{"compound": "BaB2ZrO6", "space_group": "R-3, rhombohedral", "method": "HSEsol", "computed minimum vertical band gap [eV]": 6.111}
{"compound": "γ-C2S", "system": "-4.5% equibiaxial strain in (001), other strain components zero", "method": "DFT-r2SCAN", "computed minimum vertical band gap [eV]": 5.204}
{"compound": "Ba2OTe", "space_group": "R-3m, rhombohedral", "system": "under biaxial strain of +1.5% in the (11-20) plane", "experimental value": "unstrained Ba2OTe (P4/nmm): optical gap 3.0 eV (approximate value)", "method": "GW (G₀W₀@PBE)", "computed minimum vertical band gap [eV]": 2.503}
{"compound": "SnSiO4", "space_group": "Cmmm", "system": "-3% biaxial strain in the (001) plane, other dimensions held", "method": "HSE06@PBE", "computed minimum vertical band gap [eV]": 4.912}
{"compound": "β-Ge3N4", "space_group": "P63/m", "method": "PBE+D3", "computed minimum vertical band gap [eV]": 2.254}
{"compound": "Ba2SnGeS4", "system": "ultrathin sheet", "method": "HSE06@PBE", "computed minimum vertical band gap [eV]": 0.811}
{"compound": "MgZnTe2", "space_group": "R3m, rhombohedral", "system": "at p = 0.5 GPa", "method": "DFT-PBE", "computed minimum vertical band gap [eV]": 1.459}
{"compound": "Pb2ZrSnO6", "space_group": "P4/mmm, tetragonal", "system": "at p = 8 GPa", "method": "HSE06@PBE", "computed minimum vertical band gap [eV]": 3.595}
{"compound": "Ba2YNbO6", "space_group": "Fm-3m", "system": "+1.5% uniaxial strain along [111]", "experimental value": "unstrained Ba2YNbO6 (Fm-3m): band gap 3.8 eV (powder, diffuse reflectance)", "method": "PW91", "computed minimum vertical band gap [eV]": 2.957}
{"compound": "GaAl4As5", "space_group": "Imm2, orthorhombic", "system": "uniaxially strained by +1% along [001], zero transverse strain", "method": "HSE06@PBE", "computed minimum vertical band gap [eV]": 2.135}
{"compound": "Pb2TiSnO6", "space_group": "Pmm2, orthorhombic", "method": "r2SCAN0", "computed minimum vertical band gap [eV]": 4.189}
{"compound": "InAlSb2", "space_group": "R3m, rhombohedral", "system": "under biaxial strain of -0.75% in the (0001) plane", "method": "SCAN", "computed minimum vertical band gap [eV]": 0.613}